First-principles data

| Compound | Symmetry | Theory | Remark | Calculated VBM–CBM gap [eV] | measured |
|---|---|---|---|---|---|
| Mn3Cu7SrLiGe4Se16 | P1, triclinic | r²SCAN | - | 0.58 | - |
| Ca4Tc5O20 | I41/a | r²SCAN | - | 0.00 | - |
| WSc6O12 | R-3, rhombohedral | an optimally tuned hybrid with spin-orbit coupling | - | 5.23 | - |
| Ti6ZrAlGdBa7O24 | R3m, rhombohedral | HSE | - | 3.96 | - |
| MgO | - | QSGW | - | 9.73 | band gap = 7.8 eV |
| MgBa2S3 | Pnma, orthorhombic | HSE | - | 3.21 | - |
| Ge4Se7F2 | C2221, orthorhombic | HSE | - | 2.58 | - |
| anilite Cu7S4 | - | r²SCAN | - | 0.00 | Cu1.75S (alloy, orthorhombic anilite, Pnma): optical gap = 2.02 eV (direct-gap extrapolation, thermally evaporated film, Tauc plot) |
| Sn2BiLa12KO24 | R3, rhombohedral | HSE | - | 1.93 | - |
| Al3Ga2Cs5Te10 | I4/mcm, tetragonal | HSE | - | 2.07 | - |
| Al8Cu4Dy | I4/mmm, tetragonal | r²SCAN | 4f levels left out | 0.00 | - |
| VInO2F4 | P-1, triclinic | HSE | - | 4.40 | - |
| Ca3Cd2O5 | Immm | HSE | - | 2.81 | - |
| Hg2CdZnTe4 | I-42m | HSE | - | 0.84 | - |
| TiThBa2O6 | R-3, rhombohedral | r²SCAN | - | 3.34 | - |
| Ca2Sc2O5 | P-3m1 | HSE | - | 4.88 | - |
| Cr4C3 | Pm-3m, cubic | r²SCAN | - | 0.00 | - |
| Mg3Cs2S4 | Ibam, orthorhombic | HSE | - | 4.53 | - |
| AgTeO3 | R-3, rhombohedral | DD-RSH-CAM with spin-orbit coupling | - | 1.48 | - |
| Os3CoAs8 | P2/m, monoclinic | r²SCAN | - | 0.00 | - |
| NaGeB3 | Cmcm | DD-r²SCANH with spin-orbit coupling | - | 1.22 | - |
| Zn8Mg63SiN48 | P3, trigonal | HSE | - | 0.70 | - |
| CrAuO2 | R-3m, rhombohedral | HSE | - | 2.25 | - |
| Hf6O11F2 | P-1, triclinic | r²SCAN | - | 4.77 | - |